Computed values

Bi2S3 (space group P-3m1) by r2SCANh -> volume per atom 27.4 Å³ per atom [experimental value: Bi2S3 (Pnma): volume 25.36 Å³/atom (diffraction)]
orthorhombic AlPd₂Sr₂ (space group Fdd2, orthorhombic) by DFT (PBE) -> volume per atom 25.1 Å³ per atom [experimental value: volume 24.52 Å³/atom (293 K, diffraction)]
rhombohedral Ir₂RuB₂ (space group R3m, rhombohedral), ISPIN = 1 by r2SCAN meta-GGA -> volume per atom 11.2 Å³ per atom
monoclinic Os₃Sr₂B₅ (space group C2, monoclinic) by r2SCAN meta-GGA -> volume per atom 14.2 Å³ per atom
orthorhombic CuGd₂RbS₄ (space group Cmcm, orthorhombic) by DFT (PBE) -> volume per atom 24.3 Å³ per atom [experimental value: volume 23.69 Å³/atom (153 K, diffraction)]
hexagonal Bi₂AuTm₃Nd₃ (space group P6̄2m, hexagonal) by r2SCAN meta-GGA -> volume per atom 29.5 Å³ per atom
Na2NiPdF6 (space group Pc) by r2SCAN+U -> volume per atom 12.6 Å³ per atom
tetragonal ThMnO (space group P4/nmm, tetragonal) by r2SCAN+rVV10 -> volume per atom 20.2 Å³ per atom
rhombohedral CrYN₂ (space group R3̄m, rhombohedral) by r2SCAN+rVV10 -> volume per atom 11.4 Å³ per atom
orthorhombic AlCuPt (space group Pnma, orthorhombic) by r2SCAN meta-GGA -> volume per atom 13.5 Å³ per atom
monoclinic InLuCs₂Br₆ (space group P2₁/c, monoclinic) by DFT (PBE) -> volume per atom 41.3 Å³ per atom
monoclinic Ni₂Cs₅Cl₉ (space group C2/m, monoclinic) by r2SCAN+U -> volume per atom 33.0 Å³ per atom